DFT results

DFT-LDA gives B33 TiNi (remark: without LO-TO splitting) an ω_max(Γ) of 265 cm⁻¹.

r2SCAN meta-GGA gives InPd2Mn in #225 (-0.75% (001) biaxial strain) (remark: without LO-TO splitting) an ω_max(Γ) of 184 cm⁻¹.

HSE06 hybrid DFT gives Ga2PdPtTi2 in #187 (at p = 12 GPa) (remark: without LO-TO splitting) an ω_max(Γ) of 333 cm⁻¹.

r2SCAN meta-GGA gives HgCd2MgS4 in #121 ((001) biaxial strain, ε_∥ = +1%, ε_⊥ = 0) (remark: without LO-TO splitting) an ω_max(Γ) of 331 cm⁻¹.

DFT (PBEsol) gives BiCa2Sb2 in #71 (+1.2% (100) biaxial strain) (remark: without LO-TO splitting) an ω_max(Γ) of 181 cm⁻¹.

r2SCAN meta-GGA gives Na3TeF in #221 (-1.6% (001) biaxial strain) (remark: without LO-TO splitting) an ω_max(Γ) of 275 cm⁻¹.

DFT (PBEsol) gives Al4Cu5Ta in #123 (using the TaRu5Al4 cell parameters) (remark: without LO-TO splitting) an ω_max(Γ) of 323 cm⁻¹.

GFN1-xTB (tight binding) predicts that rocksalt InN (under uniaxial strain of +1% in the [111] direction) (remark: without LO-TO splitting) has an ω_max(Γ) of 256 cm⁻¹. When InN (F-43m) is measured, the highest zone-centre phonon is 457 cm⁻¹ (film, Raman scattering).

DFT (PBEsol) predicts that Al6AgCuW4 in #12 (remark: without LO-TO splitting) has an ω_max(Γ) of 371 cm⁻¹.

Stillinger-Weber (force field) gives HgCd2Se3 in #9 (remark: without LO-TO splitting) an ω_max(Γ) of 250 cm⁻¹.

DFT (PBEsol) gives tetragonal SiS2 in #122 (-1.6% (001) biaxial strain) (remark: without LO-TO splitting) an ω_max(Γ) of 540 cm⁻¹. Experimentally, unstrained SiS2 (bulk chain structure of edge-sharing tetrahedra, Ibam) has a highest zone-centre phonon of 630 cm⁻¹ (Raman).

HSE06 hybrid DFT gives AlCuSe2 in #156 (remark: without LO-TO splitting) an ω_max(Γ) of 442 cm⁻¹.

HSE12 gives ZnPtBa in #194 (remark: without LO-TO splitting) an ω_max(Γ) of 167 cm⁻¹.

MACE-MPA-0 (machine-learned potential) gives Ti3ReNi2 in P4/mmm (+3% uniaxial strain along [100], other dimensions held) (remark: without LO-TO splitting) an ω_max(Γ) of 266 cm⁻¹.

SevenNet-0 (machine-learned potential) predicts that FeAs2 in #58 (remark: without LO-TO splitting) has an ω_max(Γ) of 250 cm⁻¹.

HSE06 hybrid DFT gives Zn2C in #164 (remark: without LO-TO splitting) an ω_max(Γ) of 451 cm⁻¹.

Tersoff (force field) predicts that ordered Si0.5Ge0.5 in #156 (remark: without LO-TO splitting) has an ω_max(Γ) of 447 cm⁻¹. As measured, Si0.5Ge0.5 (diamond-type random alloy, Fd-3m) has a highest zone-centre phonon of 490 cm⁻¹ (film, 300 K, Raman scattering).

PET-MAD-S 1.6 (machine-learned potential) predicts that Hg2BeTe3 in #156 (remark: without LO-TO splitting) has an ω_max(Γ) of 459 cm⁻¹.

HSE06 hybrid DFT predicts that VTaNb in #74 (+1.5% shear, axes [100] and [001]) (remark: without LO-TO splitting) has an ω_max(Γ) of 316 cm⁻¹.

DFT-LDA predicts that Ba2TeCl2 in P-3m1 (remark: without LO-TO splitting) has an ω_max(Γ) of 183 cm⁻¹.

PET-OMAD-S (machine-learned potential) predicts that AgBiSBr2 in Cmcm (remark: without LO-TO splitting) has an ω_max(Γ) of 277 cm⁻¹.

r2SCAN meta-GGA gives AuTa in #129 (remark: without LO-TO splitting) an ω_max(Γ) of 146 cm⁻¹.

DFT (PBEsol) predicts that ZnPtSrBa in #160 (remark: without LO-TO splitting) has an ω_max(Γ) of 182 cm⁻¹.

DFT (PBEsol) predicts that SnSi5C6 in #156 (-2.4% (0001) biaxial strain) (remark: without LO-TO splitting) has an ω_max(Γ) of 948 cm⁻¹.

MACE-MPA-0 (machine-learned potential) gives Co3N in P6322 (-0.75% uniaxial strain along [0001]) (remark: without LO-TO splitting) an ω_max(Γ) of 434 cm⁻¹.

r2SCAN meta-GGA gives InAgTe2 in #115 (remark: without LO-TO splitting) an ω_max(Γ) of 173 cm⁻¹. Measurements on InAgTe2 (I-42d) find a highest zone-centre phonon of 168 cm⁻¹ (far-infrared reflectivity).

DFT (PBEsol) gives MgZrRh in P4/nmm (remark: without LO-TO splitting) an ω_max(Γ) of 301 cm⁻¹.

PBEsol+U predicts that delafossite CuLaO2 (+2.4% (0001) biaxial strain) (remark: without LO-TO splitting) has an ω_max(Γ) of 632 cm⁻¹. When unstrained CuLaO2 (3-layer polytype, R-3m) is measured, the highest zone-centre phonon is 652 cm⁻¹ (powder, Raman).

r2SCAN meta-GGA gives rock-salt TiC in Fm-3m (-0.75% uniaxial strain along [001]) (remark: without LO-TO splitting) an ω_max(Γ) of 528 cm⁻¹.

PET-OMat-S (machine-learned potential) gives AuIn4Sb5 in #160 (remark: without LO-TO splitting) an ω_max(Γ) of 163 cm⁻¹.

DFT (PBEsol) predicts that Ga2SSe2 in Cc (remark: without LO-TO splitting) has an ω_max(Γ) of 379 cm⁻¹.

HSE06 hybrid DFT predicts that Cr5Ti in #12 (-2.4% (010) biaxial strain) (remark: without LO-TO splitting) has an ω_max(Γ) of 394 cm⁻¹.